Compound	Space group	System	Method	Remark	Result	measured
orthorhombic scandium(III) selenide	Pnma, orthorhombic	-1% (100) biaxial strain	PBE	-	atomic volume 21.1 Å³/atom	-
AlInGa2O6	P-3m1	-	PBEsol	-	harmonic mean of the directional hole effective masses 1.638 m_0	-
NdNi3C	Pm-3m	at 6 GPa	PBEsol	-	net magnetic moment μ 0.48 μB/atom	-
monoclinic ordered GaP0.125As0.875	Cm, monoclinic	-	MACE-MPA-0 (machine-learned potential)	-	atomic volume 23.3 Å³/atom	-
YSc2In2N5	R-3m	-	PBE	-	electron effective mass 0.35 m_0	-
orthorhombic ordered WSe0.5Te1.5	Imm2, orthorhombic	-	rev-vdW-DF2	-	calculated density 9.424 g/cm^3; mean nearest-neighbour distance 2.674 Å; lattice parameter a 3.475 Å; b 28.01 Å; c lattice constant 6.007 Å; average nearest-neighbor distance at the 6-coordinate W site 2.690 Å	-
MoSSe	-	sheet	PBE0@PBE	-	theoretical min. direct gap 2.874 eV	-
cubic ordered Si0.5Sn0.5	F-43m, cubic	-	optB88-vdW	-	harmonic mean of the directional hole effective masses 0.059 m_0; modulus of rigidity (Hill average) 37.77 GPa; Young's modulus (Voigt–Reuss–Hill average) 91.28 GPa; elastic modulus C11 89.25 GPa; elastic modulus C12 33.59 GPa	-
monoclinic ordered NiSi0.25Ge0.75	Pm, monoclinic	under uniaxial strain of +1% in the [010] direction	PBEsol	doubtful	strain energy 0.209 meV atom⁻¹	-
Ga2In2SSe3	-	2D slab, both in-plane lattice constants changed by -1.5%	PBE	doubtful	harmonic mean of the directional hole effective masses 0.294 m_0	-
orthorhombic Sn2GeSiO8	Cmm2, orthorhombic	under uniaxial strain of -3% in the [001] direction	PBEsol	-	strain energy 12.56 meV atom⁻¹; uniaxial stress (+ tensile, − compressive) -13.07 GPa	-
cubic barium tellurate	F-43m, cubic	-	MACE-MPA-0 (machine-learned potential)	-	lowest Γ-point phonon frequency excluding acoustic modes (imaginary reported as negative) -193.4 cm⁻¹	-
rutile hafnia	P4_2/mnm, tetragonal	-	PBEsol	-	atomic volume 12.5 Å³/atom	HfO2 (P21/c): volume = 11.53 Å³/atom (diffraction)
W2Rh3Co3	Amm2	-	WC	-	net magnetic moment μ 0.15 μB/atom	-
In2CS	R3m	-	PET-MAD-S 1.6 (machine-learned potential)	-	atomic volume 20.9 Å³/atom	-
monoclinic ordered Al0.25Ga0.75As	Cc, monoclinic	-	LDA	-	atomic volume 22.3 Å³/atom	-
gamma-molybdenum monocarbide	-	-	BLYP	-	atomic volume 10.9 Å³/atom	-
monoclinic CdSnSSe	Pm, monoclinic	+3% (001) biaxial strain	rev-vdW-DF2	-	density of states within about 0.2 eV of the Fermi energy 0.039 states/eV per atom; strain energy 4.638 meV atom⁻¹; mean in-plane stress σ∥ (positive = tensile) 0.942 GPa	-
monoclinic InCuF4	C2/m, monoclinic	-0.8% (001) biaxial strain	PBEsol	-	strain energy 0.640 meV atom⁻¹; mean in-plane stress σ∥ (positive = tensile) -0.426 GPa	-
cubic tin(II) telluride	-	1 GPa	PET-OMat-S (machine-learned potential)	-	atomic volume 32.1 Å³/atom	SnTe (Fm-3m) at ambient pressure: volume = 31.55 Å³/atom (diffraction)
monoclinic Dy2KRbS4	C2/m, monoclinic	-	PET-OMat-S (machine-learned potential)	without LO-TO splitting	maximum zone-center phonon frequency (no LO-TO splitting) 267 cm⁻¹	-
orthorhombic LiC	Immm, orthorhombic	biaxially strained by +2% in the (001) plane, cell otherwise fixed	HSE06@PBE	-	theoretical E_gap 4.78 eV	-
orthorhombic NbBiSr2O6	Pmm2, orthorhombic	at the lattice parameters of Ba2BiNbO6	PBEsol	doubtful	harmonic mean of the directional hole effective masses 1.062 m_0	-
tantalum(IV) sulfide	-	2D slab, at the lattice parameters of TaSe2	PBE	-	lowest Γ-point phonon frequency excluding acoustic modes (imaginary reported as negative) 179.4 cm⁻¹	-
tetragonal PdCoLaSi2	I-4m2, tetragonal	-	PBEsol	-	net magnetic moment μ 0.24 μB/atom	-
spinel zinc gallate	Fd-3m, cubic	-	SevenNet-l3i5 (machine-learned potential)	-	lowest Γ-point phonon frequency excluding acoustic modes (imaginary reported as negative) 115.1 cm⁻¹	-
monoclinic SnMgO2	P2_1/m, monoclinic	-	PBEsol	-	calculated density 4.570 g/cm^3; mean nearest-neighbour distance 2.035 Å; lattice parameter a 4.979 Å; b 3.516 Å; c lattice constant 7.460 Å; lattice angle β of the conventional cell 103.1 degrees	-
BaPbW2O8	I-4	-	PET-MAD-S 1.6 (machine-learned potential)	without LO-TO splitting	maximum zone-center phonon frequency (no LO-TO splitting) 929 cm⁻¹	-
h-BN	P63/mmc	-	PET-OMAD-S (machine-learned potential)	doubtful: it includes the strain energy of another functional's geometry	formation energy per atom -1.35 eV/atom	formation enthalpy = -254.4 kJ/mol (hexagonal, 298 K)
trigonal ordered MoSe1.5Te0.5	P3m1, trigonal	-1% (0001) biaxial strain	PBE+D3(BJ)	-	strain energy 2.854 meV atom⁻¹; mean in-plane stress σ∥ (positive = tensile) -2.120 GPa	-
tetragonal ZrHfCN	P4/mmm, tetragonal	-	PBE	-	atomic volume 12.2 Å³/atom	-
rhombohedral MnK2Si3O9	R3, rhombohedral	-	r²SCAN	-	largest local magnetic moment (spin contribution) 2.930 μB	-